According to SevenNet-0 (machine-learned potential), CdGeSi2O7 (space group C2) has a lowest Γ-point phonon frequency excluding acoustic modes (imaginary reported as negative) of 37.20 cm^-1.
According to PET-OMat-S (machine-learned potential), K1 Mn1 O2 (space group No. 122) (remark: without LO-TO splitting) has a maximum zone-center phonon frequency (no LO-TO splitting) of 497 cm^-1.
At the PET-MAD-S 1.6 (machine-learned potential) level, Cd3 S1 Se2 (space group No. 71) shows a volume per atom of 22.0 Å³/atom.
According to PET-OMat-S (machine-learned potential), Fe3 Ni4 Pd2 Pt3 (space group No. 25) (remark: without LO-TO splitting) has a maximum zone-center phonon frequency (no LO-TO splitting) of 253 cm^-1.
At the DFT-PBEsol level, ordered Ga0.25Al0.75N (space group No. 8) shows an energy per atom referenced to the Pm-ordered phase with 33% unlike pairs of 0.620 meV/atom.
At the DFT-PBEsol level, a free-standing 2D crystal of S2 W1 shows an ionization potential (IP) of 5.74 eV.
According to SevenNet-0 (machine-learned potential), ordered In0.5Al0.5N (space group No. 156) (+1% biaxial strain in the (0001) plane) has an E_strain of 2.648 meV/atom and a mean in-plane normal stress in the tension-positive convention of 3.138 GPa.
At the PBE+D3(BJ) level, As1 O5 V1 (space group No. 31) (-1.5% biaxial strain in the (001) plane) shows a volume per atom of 12.9 Å³/atom. When unstrained As1 O5 V1 (P21/c) is measured, the volume is 11.92 Å³/atom (298 K, diffraction).
According to DFT-PBEsol, Mg3Se2S (space group Cmc21) (+1% biaxial strain in the (010) plane) has a volume per atom of 25.1 Å³/atom.
At the DFT (LDA) level, Ni2 S1 Sc2 Sn1 (space group No. 160) (+2% biaxial strain in the (0001) plane, other dimensions held) (remark: doubtful) shows a near-Fermi-level density of states (DOS, window half-width ≈ 0.2 eV) of 0.138 states/eV per atom.
According to SCAN, h-BN (-3% biaxial strain in the (0001) plane) (remark: doubtful) has a hole conductivity effective mass (directional harmonic mean) of 0.923 m_e.
According to rVV10, Co1 Fe2 Mn1 (space group No. 65) (+3% biaxial strain in the (100) plane) has a magnetization M of 1.77 μB per atom.
According to DFT (LDA), F1 Rb1 (space group No. 225) has a calculated lowest direct band-gap energy E_dir of 5.904 eV. When F1 Rb1 (Fm-3m) is measured, the optical gap is 9.5 eV (lowest absorption peak).
According to PBE0@PBE, ordered Ge0.75Si0.25 (space group No. 160) (-2.25% biaxial strain in the (0001) plane) has a calculated lowest direct band-gap energy E_dir of 1.918 eV.
According to DFT-PBEsol, N1 Ni3 (space group No. 182) has an E_f of -0.07 eV per atom.
According to MS2, Ge1 Pd2 Pt4 Si2 (space group No. 71) has a near-Fermi-level density of states (DOS, window half-width ≈ 0.2 eV) of 0.279 states/eV per atom.